We ran PBE+D3(BJ) on AlGaAs2 in F-43m, No. 216 (remark: doubtful: it includes the strain energy of another functional's geometry) and found that its ΔEf is -0.35 eV atom⁻¹.
When HfTi2VO8 in Pmmm (-2% uniaxial strain along [001]) is calculated with PBE, the cell parameter a is 3.062 Å, the cell length b is 6.569 Å, the lattice parameter c is 6.502 Å, the density is 5.753 g/cc, the mean NN distance is 1.966 Å and the shortest O–neighbor distance in the first coordination shell is 1.914 Å.
We ran HSE06 on a 2D slab of antimony(III) telluride and found that its valence band maximum below the vacuum level is 5.18 eV.
We ran PBE on AgZnGaAs2 in P2/m, No. 10 and found that its ΔEf is 0.11 eV atom⁻¹.
We ran PET-OMat-S (machine-learned potential) on MnNiF4 in Cmmm, No. 65 and found that its Voigt–Reuss–Hill shear modulus is 35.39 GPa and its Hill Young's modulus EH is 94.34 GPa.
When Ca2SnGeF8 in P4mm, No. 99 is calculated with LDA, the electron effective mass is 0.73 mₑ.
When a sheet of GeSe (-1.5% biaxial strain in its plane) is calculated with r2SCAN, the E_vac − E_CBM is 3.22 eV.
We ran PBE+D3(BJ) on WVS2Se2 in P-6m2, No. 187 (uniaxial strain ∥ [1-100]: -1%) and found that its calculated bandgap is 0.00 eV.
When Ti2SnO6 in C2 (+1% biaxial strain in the (001) plane) is calculated with r2SCAN (remark: doubtful), the reciprocal of the direction-averaged inverse hole effective mass is 4.640 mₑ.
We ran PBE on a sheet of Bi2Te2Se (+2% biaxial strain in its plane) and found that its lowest optical phonon frequency at Γ (imaginary shown as negative) is 33.55 cm-1.
When CdMg2N2 in P-3m1, No. 164 is calculated with PBE, the V/N is 13.0 Å³ per atom.
We ran PBE+D3(BJ) on Ga2SiTe in P3m1, No. 156 ((0001) in-plane biaxial strain of -1%) and found that its lowest optical phonon frequency at Γ (imaginary shown as negative) is 41.69 cm-1.
We ran HSEsol on Lu4In4AlGaN10 in Pm, No. 6 and found that its calculated bandgap is 2.50 eV.
We ran PBE on GaAlO3 in R3m, No. 160 (+1.6% (11-20) biaxial strain, out-of-plane dimension fixed) and found that its reciprocal of the direction-averaged inverse hole effective mass is 0.751 mₑ, its E(ε) − E(0) is 6.703 meV atom⁻¹ and its ⟨σ∥⟩ (tension positive) is 6.562 GPa.
When SnSiO4 in C2221 (+0.8% uniaxial strain along [100]) is calculated with PBE, the V/N is 17.5 Å³ per atom.
When Sc2Ge3Te6 in R3m is calculated with rev-vdW-DF2, the V/N is 28.4 Å³ per atom.
When SrCaCd4Bi4 in P2/m, No. 10 is calculated with SevenNet-l3i5 (machine-learned potential), the ΔEf is -0.35 eV atom⁻¹.
When rock salt silver(I) fluoride in Fm-3m, No. 225 (uniaxial strain ∥ [001]: -2.4%) is calculated with optB88-vdW, the V/N is 15.5 Å³ per atom. Experimentally, unstrained AgF (Fm-3m) has a volume of 14.89 Å³/atom (diffraction).
We ran LDA on GaAlP2 in R3m, No. 160 (+3.6% (0001) biaxial strain, out-of-plane dimension fixed) and found that its E(ε) − E(0) is 33.05 meV atom⁻¹ and its ⟨σ∥⟩ (tension positive) is 6.836 GPa.
We ran rev-vdW-DF2 on α-SnO in P4/nmm and found that its total energy with respect to the Pmn21 structure is -79.22 meV atom⁻¹.
We ran PBEsol on MoWO6 in P4mm, No. 99 ((110) in-plane biaxial strain of -1.2%) and found that its cell parameter a is 5.278 Å, its lattice parameter c is 3.916 Å, its density is 5.721 g/cc, its shortest Mo–neighbor distance in the first coordination shell is 1.717 Å and its strain perpendicular to the (110) plane is 0.216 %.
When Hf2Cr3CN4 in R-3m is calculated with r2SCAN, the total magnetic moment per atom is 0.86 μ_B/atom.
When Sr3FeVO7 in I4mm, No. 107 is calculated with PBE+U, the cell parameter a is 3.892 Å and the lattice parameter c is 20.94 Å.
We ran rev-vdW-DF2 on Ti2ZrS3Se3 in P3m1, No. 156 (uniaxial strain ∥ [1-100]: +4.5%) (remark: doubtful) and found that its mean density of states in a window of roughly ±0.2 eV centred on EF is 0.206 states/eV per atom.